Benchmark for KNb5O13 (Pbcm)

Volume: calculated: r2SCAN 13.57 Å³/atom | expt.: 13.42 Å³/atom (150 K, diffraction)